First-principles data

crystal; space group; case; measured; functional; remark; computed minimum direct band gap [eV]
GeO2; #15; -; GeO2 (rutile, P42/mnm): band gap = 4.68 eV (10 K, optical absorption); HSE06@PBE; -; 5.247
ordered Si0.5Ge2.5N4; #6; -; -; PBE; -; 2.228
LiC; #71; +1.5% equibiaxial strain in (001); -; HSE06@PBE; -; 4.703
AlBAs2; -; 2D sheet; -; revPBE+D3(BJ); -; 1.587
ordered Na0.5Li0.5C; #15; +1.5% equibiaxial strain in (001); -; PBE0@PBE; -; 5.541
TiSiO4; #65; -; -; GW (G0W0 from PBE); -; 2.712
B1 NaBr; -; [001] axis strained uniaxially by +3%; unstrained NaBr (rock-salt, Fm-3m): band gap = 7.5 eV (approximate); GW (G0W0 from PBE); -; 6.358
BiSb; #160; -; -; PBEsol; doubtful: the gap is so narrow that the bands may be crossed or inverted; 0.372
SiGe; Pmma; +1% biaxial strain in the (001) plane, other dimensions held; -; HSE06@PBE; -; 1.161
PtSe2; -; sheet; -; PBEsol; -; 1.554
ordered InP0.5As0.5; #156; -; -; r2SCAN+D3(BJ); -; 0.592
ordered GaSe0.75S0.25; #156; -; -; PBE+D3(BJ); -; 0.916
PbSiO4; #65; -; -; PBEsol; doubtful: the gap is so narrow that the bands may be crossed or inverted; 0.121
α-PbO; P4/nmm; -; smallest direct gap = 2.84 eV (300 K, optical absorption); PBE+D3(BJ); -; 2.184
In4TeSe2S; #156; -; -; HSE06@PBE; -; 0.609
Y3BePS4; #215; (001)-plane biaxial strain: -4.5%, cell clamped out of plane; -; PBE0@PBE; -; 3.110
BaSrTi2O6; Amm2; -3% uniaxial strain along [001]; BaSrTi2O6 (alloy, Pm-3m): smallest direct gap = 3.96 eV (film, optical transmittance); PBEsol; -; 1.899
Ta2O5; #65; -1.2% equibiaxial strain in (001); unstrained Ta2O5 (Amm2): band gap = 4.0 eV (powder, diffuse reflectance); HSE06@PBE; -; 4.507
wurtzite MgTe; #186; -3.6% equibiaxial strain in (0001); unstrained MgTe (β, wurtzite, P63mc): band gap = 3.49 eV (direct); GW (G0W0 from PBEsol); -; 3.594
Pb2SnTiO6; P4/mmm; -; -; PBEsol; -; 1.790
In2ClBr; -; sheet, +1% biaxial strain in its plane; -; PBE; -; 2.329
ScLiS2; #187; -; -; PBEsol; -; 0.974
ordered Ge0.375Si0.625; #8; [100] axis strained uniaxially by +3%; -; LDA; -; 0.632
VInCd2O6; #12; -; -; LDA; -; 1.131